Simulation summary

vdW-DF-cx run on GaPSSe3 [P1, triclinic] finished: average volume per atom = 25.0 Å³ per atom
rVV10 run on NOClF4 [I4cm, tetragonal], at 1.5 GPa finished: frequency of the lowest Γ-point optical mode (negative values denote imaginary frequencies) = 59.34 cm⁻¹
GAM run on TiMoN [Imma] finished: density of electronic states g(E) within roughly 0.2 eV on either side of the Fermi level = 0.645 states/eV per atom
r²SCAN run on InGa2AlO6 [R-3, rhombohedral] finished: total (electronic + ionic) dielectric constant = 13.1
Stillinger-Weber (force field) run on Zn6S3Se2Te [P3m1], +0.75% biaxial strain in the (0001) plane (remark: without LO-TO splitting) finished: highest Γ-point phonon frequency = 446 cm⁻¹
PET-MAD-S 1.6 (machine-learned potential) run on In4GaP4Bi [Imm2] finished: bulk modulus B = 60 GPa
vdW-DF-cx run on Na3Li2InO4 [C2, monoclinic] (remark: doubtful: the cell and its end members may not have kept one structure) finished: ΔH_mix relative to Li5InO4 (C2/m) and Na5InO4 (C2/m) = 59.10 meV/atom
r²SCAN run on Ca4Au4AsP3 [Fmm2, orthorhombic] finished: ρ_calc = 7.205 g cm⁻³, mean nearest-neighbor separation = 2.677 Å, a = 8.225 Å, b-axis length = 8.500 Å, lattice constant c = 14.72 Å, As–neighbour distance averaged over the 3 closest atoms = 2.547 Å
optB88-vdW run on Cs2HfCl4Br2 [C2/m, monoclinic] finished: arithmetic mean of the Voigt and Reuss shear moduli = 8.86 GPa, Young's modulus E in the Hill approximation = 22.78 GPa, Poisson's ratio (Voigt–Reuss–Hill average) = 0.286, longitudinal sound velocity vl (polycrystalline) = 2.622 km/s, transverse sound velocity vt of the polycrystalline aggregate = 1.436 km/s
PBEsol run on NaHgSbTe4 [I-4, tetragonal] finished: ΔEf = -0.09 eV per atom
r²SCAN run on Ca4Cd2SbAsBi2 [Cm] (remark: without LO-TO splitting) finished: highest Γ-point phonon frequency = 233 cm⁻¹
MEAM (force field) run on L12 TiPd3, -1.5% biaxial strain in the (111) plane finished: strain-induced change in total energy = 6.549 meV/atom, average in-plane stress (σxx + σyy)/2 (tensile > 0) = -4.880 GPa
MACE-MPA-0 (machine-learned potential) run on Pb3Cd2S3Te2 [R3m, rhombohedral] (remark: without LO-TO splitting) finished: highest Γ-point phonon frequency = 229 cm⁻¹
PBEsol run on 15R-ZnS [R3m], +0.8% biaxial strain in the (0001) plane finished: average volume per atom = 19.4 Å³ per atom; vs measured: unstrained ZnS (15-layer polytype, R3m): volume = 19.85 Å³/atom (diffraction)
PET-OMat-S (machine-learned potential) run on Cu3MoAs2 [P-4m2, tetragonal] (remark: without LO-TO splitting) finished: highest Γ-point phonon frequency = 243 cm⁻¹
BEEF-vdW run on NiCr [Pmma, orthorhombic] (remark: without LO-TO splitting) finished: highest Γ-point phonon frequency = 284 cm⁻¹
PBEsol+D3(BJ) run on Hg4ZnS4Se [R3m] finished: average volume per atom = 24.1 Å³ per atom
r2SCAN+D4 run on InGaAl2Sb4 [P-4m2, tetragonal] finished: average volume per atom = 30.4 Å³ per atom
PET-OMat-S (machine-learned potential) run on Ce3Tl3Se2STe3 [Cm] finished: bulk modulus B = 29 GPa
HSE06 run on MgAg2SiSe4 [I-4, tetragonal] (remark: without LO-TO splitting) finished: highest Γ-point phonon frequency = 407 cm⁻¹
PET-OMat-S (machine-learned potential) run on IrNi7 [Fm-3m, cubic] finished: ΔEf = 0.02 eV per atom
HSE06 run on SrGe4Se5 [Immm] finished: ΔEf = -0.52 eV per atom
LDA run on In6PSb3As2 [C2, monoclinic] (remark: doubtful: it includes the strain energy of another functional's geometry) finished: ΔH_mix relative to In6PAs5 (C222) and In6PSb5 (C222) = 6.908 meV/atom
r²SCAN run on Sb2Ga2Al3As7 [R3m, rhombohedral] finished: density of electronic states g(E) within roughly 0.4 eV on either side of the Fermi level = 0.310 states/eV per atom
TPSS run on Al3N2P [P3m1, trigonal] finished: density of electronic states g(E) within roughly 0.2 eV on either side of the Fermi level = 0.114 states/eV per atom
HSE06 run on CsRbSe2 [Pmc2_1, orthorhombic] finished: theoretical bandgap energy = 2.21 eV
HSE06 run on V2Fe [P-3m1, trigonal], at 5 GPa finished: theoretical bandgap energy = 0.00 eV
MACE-MPA-0 (machine-learned potential) run on Sc3GeO [Pm-3m, cubic] finished: arithmetic mean of the Voigt and Reuss shear moduli = 40.59 GPa, Young's modulus E in the Hill approximation = 105.5 GPa, elastic constant C11 = 138.8 GPa, elastic constant C12 = 62.52 GPa, elastic constant C44 = 42.30 GPa, Poisson's ratio (Voigt–Reuss–Hill average) = 0.300
LDA run on rock-salt HgS [Fm-3m] (remark: without LO-TO splitting) finished: highest Γ-point phonon frequency = 156 cm⁻¹; vs measured: HgS (P3121): highest zone-centre phonon = 342 cm⁻¹ (Raman and infrared spectroscopy)
PBEsol run on Ti2VC3 [P-3m1, trigonal] finished: elastic constant C33 = 545.4 GPa, elastic constant C44 = 222.2 GPa, intraband plasma frequency ωp (isotropic average) = 4.117 eV, bare in-plane plasma frequency ωp,ab = 4.025 eV, c-axis Drude plasma frequency = 4.295 eV, product of resistivity and electron mean free path, averaged over directions = 12.67 10⁻¹⁶ Ω m²
RPA@r2SCAN run on CsNa2As [Fm-3m, cubic] finished: ΔEf = -0.44 eV per atom
TM run on 1T-tantalum disulphide, +1.2% biaxial strain in the (0001) plane finished: theoretical bandgap energy = 0.00 eV